Computed values

Compound, Space group, Case, Theory, Remark, Result, observed
YSH, P6_3/mmc, -, r²SCAN, -, formation energy -1.79 eV per atom, -
tripotassium arsenide (K3As), P6_3/mmc, -, GGA-PBEsol, without LO-TO splitting, highest zone-center phonon 140 cm⁻¹, -
MgNi2Al intermetallic, P4/mmm, -, GGA-PBEsol, -, density of states within about 0.4 eV of the Fermi level 0.499 states/eV per atom, -
FePt3 intermetallic, I4/mmm, -, SevenNet-l3i5 (machine-learned potential), -, formation energy -0.11 eV per atom, FePt3 (Pm-3m): formation enthalpy = -82.6 kJ/mol (give or take 0.024)
ordered LaAl0.5Ga0.5, Amm2, -, r²SCAN, -, lowest optical phonon at the zone centre (negative if imaginary) 70.90 cm⁻¹, -
pyrite-type plumbic oxide, Pa-3, shear strain of +1.5% between the [110] and [001] directions, r²SCAN, without LO-TO splitting, highest zone-center phonon 556 cm⁻¹, unstrained PbO2 (P42/mnm): highest zone-centre phonon = 653 cm⁻¹ (Raman)
Li6YLuAs4 (lithium yttrium lutetium arsenide), C2/m, -, HSE, -, density 4.900 g/cm³; mean distance to the nearest neighbour 2.601 Å; lattice constant a 15.28 Å; lattice constant b 4.198 Å; lattice constant c 7.267 Å; β of the conventional cell 118.4 °, -
TiMnCoSn intermetallic, F-43m, ε_biax = +1.5% in the (001) plane, HISS, -, computed band gap 1.14 eV, -
Na2Al2STeSe2, C2, -, r²SCAN, -, static dielectric constant 8.0, -
HfV2Al4 intermetallic, I4/mmm, -, HSE, -, formation energy -0.41 eV per atom, -
CdI2-type SiS2, P-3m1, +1.2% shear strain between [11-20] and [0001], rev-vdW-DF2, -, energy relative to the unstrained cell 0.086 meV/atom; shear stress 0.124 GPa, -
AgIn2PSe2, I-4m2, ε_biax = -0.5% in the (001) plane, CAM-B3LYP, -, computed smallest direct gap 3.535 eV, -
HfZr2TiO8, Pm, -, GGA-PBEsol, -, volume 19.7 Å³ per atom, -
Cs2PbS2O8, R-3m, -, MACE-MPA-0 (machine-learned potential), -, volume 17.8 Å³ per atom, -
ZnWF6 (zinc tungsten fluoride), P312, -, MS-PBEl, "doubtful: a missing or small moment may come from starting with too little spin, or none", computed band gap 0.00 eV, -
In5N4P, R3m, at 5 gigapascals, r²SCAN, -, density of states within about 0.2 eV of the Fermi level 0.062 states/eV per atom, -
ordered CaSe0.25Te0.75, Cmmm, uniaxial [010] strain of -3%, GGA-PBEsol, -, "energy relative to the unstrained cell 8.994 meV/atom; uniaxial stress, positive in tension -3.429 GPa", -
LaRuIrB2 (lanthanum ruthenium iridium boride), I-4m2, -, PET-OMat-S (machine-learned potential), without LO-TO splitting, highest zone-center phonon 586 cm⁻¹, -
SiGeSe4O12, P-1, -, r²SCAN, -, mean distance from Si to its 6 nearest neighbours 1.787 Å, -
LuTiN2, R-3m, on the lattice of YTiN2, GGA-PBEsol, without LO-TO splitting, highest zone-center phonon 569 cm⁻¹, -
Zn4SeS2Te, Cm, uniaxial [100] strain of +3.6%, DD-RSH-CAM, -, computed band gap 1.92 eV, -
KCoSe2 (potassium cobalt selenide), R3m, -, HSE, -, formation energy -0.71 eV per atom, -
ScPtNi2 intermetallic, P4/mmm, at 10 gigapascals, MACE-MPA-0 (machine-learned potential), -, lowest optical phonon at the zone centre (negative if imaginary) 141.9 cm⁻¹, -
stannite Cu2ZnGeSe4, I-42m, +5.4% shear strain between [001] and [100], GGA-PBEsol, -, energy relative to the unstrained cell 7.826 meV/atom; shear stress 2.172 GPa, -
PtPdSi (platinum palladium silicide), F-43m, -, MACE-MPA-0 (machine-learned potential), -, lowest optical phonon at the zone centre (negative if imaginary) 166.9 cm⁻¹, -
ilmenite-type nickel titanium trioxide, -, -, HSE, not the ground state, lattice constant a 5.023 Å; lattice constant c 13.79 Å; density 5.113 g/cm³; mean distance to the nearest neighbour 1.896 Å; shortest distance from Ti to its first shell of neighbours 1.857 Å; longest distance from Ti to its first shell of neighbours 2.090 Å, "a = 5.044, c = 13.819 Å (ilmenite), density = 5 g/cm³ (hexagonal, 298 K)"
YHfInAl intermetallic, P4mm, -, GGA-PBEsol, -, elastic constant C33 127.9 GPa; elastic constant C44 73.07 GPa; Poisson's ratio (Hill average) 0.271; longitudinal speed of sound in a polycrystal 4.304 km/s; transverse speed of sound in a polycrystal 2.412 km/s; elastic Debye temperature 287.6 K, -
In2Ga2NSb3, P3m1, +1.2% shear strain between [11-20] and [0001], HSE, -, computed band gap 0.00 eV, -
c-boron monoarsenide, -, -, r²SCAN+D4, -, computed band gap 1.37 eV, band gap = 1.8 eV (approximate value)
Ga5PAsSb3, R3m, -, SevenNet-0 (machine-learned potential), without LO-TO splitting, highest zone-center phonon 317 cm⁻¹, -
Al2Se5 (aluminum selenide), C2/m, -, SevenNet-0+D3(BJ) (machine-learned potential), -, lowest optical phonon at the zone centre (negative if imaginary) -113.3 cm⁻¹, -
CsRb3Cu2O4 (cesium rubidium copper oxide), Amm2, -, SevenNet-l3i5 (machine-learned potential), -, volume 24.3 Å³ per atom, -